Simulation summary

When D019 Ir3Mo (+1.5% biaxial strain parallel to (0001)) is calculated with r2SCAN-L, the volume is 15 Å³/atom. Experiment gives unstrained Ir3Mo (P63/mmc) a volume of 14.29 Å³/atom (diffraction).

We ran hybrid DFT (HSE06) on cubic ZrAg3KSe4 (space group P-43m, No. 215) (under uniaxial strain of -0.8% in the [110] direction) and found that its volume is 31 Å³/atom.

When rhombohedral In2Ti3 (space group R-3m, No. 166) is calculated with DFT-PBEsol, the volume is 18 Å³/atom.

When Pt3Sn2Pb (space group R32) is calculated with MACE-MPA-0 (machine-learned potential), the volume is 22 Å³/atom.

When trigonal InB2P3 (space group P3m1, No. 156) is calculated with HISS, the volume is 16 Å³/atom.

When rhombohedral Cd4ZnS2Se3 (space group R3m, No. 160) is calculated with PET-MAD-S 1.6 (machine-learned potential), the volume is 26 Å³/atom.

We ran DFT-PBEsol on orthorhombic ZrHf2Sc9 (space group Immm, No. 71) and found that its volume is 23 Å³/atom.

We ran DFT (r2SCAN) on rhombohedral Al4GaP4As (space group R3m, No. 160) and found that its volume is 21 Å³/atom.

When rhombohedral ordered Mg0.75Zn0.25O (space group R-3m, No. 166) is calculated with PBEsol+D3(BJ)+U, the volume is 9 Å³/atom.

When monoclinic InBi2Se4Cl (space group C2/m, No. 12) is calculated with DFT (r2SCAN) (remark: doubtful: it relaxed to a cell whose proportions differ from the given one's by over 8%), the volume is 28 Å³/atom.

We ran r2SCAN+D3(BJ)-ATM on rhombohedral BiNa7O6 (space group R3, No. 146) and found that its volume is 13 Å³/atom.

When tetragonal Zn2CdMgO4 (space group I-42m, No. 121) is calculated with SevenNet-l3i5 (machine-learned potential), the volume is 13 Å³/atom.

When tetragonal PtSr2H4 (space group I4/mmm, No. 139) (-2% biaxial strain parallel to (001)) is calculated with SevenNet-l3i5 (machine-learned potential), the volume is 15 Å³/atom.

When hexagonal SnInAg6 (space group P-6m2, No. 187) is calculated with r2SCAN+SOC, the volume is 19 Å³/atom.

When Mg3HgO4 (space group R-3m) is calculated with DFT (LDA), the volume is 10 Å³/atom.

We ran TM on Nb4Al3 (space group P6/mmm) and found that its volume is 17 Å³/atom.

When hexagonal YN (space group P63/mmc, No. 194) is calculated with DFT (r2SCAN), the volume is 17 Å³/atom. When YN (Fm-3m) is measured, the volume is 14.50 Å³/atom (diffraction).

When monoclinic ordered MoS1.75Se0.25 (space group Cm, No. 8) is calculated with r2SCAN+D3(BJ), the volume is 18 Å³/atom.

We ran vdW-DF2 on rhombohedral Bi2SbS (space group R-3m, No. 166) and found that its volume is 32 Å³/atom.

When tetragonal InB2As3 (space group I-4m2, No. 119) is calculated with DFT (r2SCAN), the volume is 18 Å³/atom.

We ran DFT (r2SCAN) on monoclinic GaHg2AgSe3S (space group Cm, No. 8) and found that its volume is 26 Å³/atom.

When AlAsO4 (space group I41/amd) is calculated with MACE-MPA-0 (machine-learned potential), the volume is 10 Å³/atom. In experiments on AlAsO4 (P3121), the volume is 13.61 Å³/atom (173 K, diffraction).

When monoclinic Si6CGe5 (space group C2, No. 5) is calculated with HISS+SOC, the volume is 19 Å³/atom.

When hexagonal VZr3C2N2 (space group P-6m2, No. 187) is calculated with DFT (LDA), the volume is 11 Å³/atom.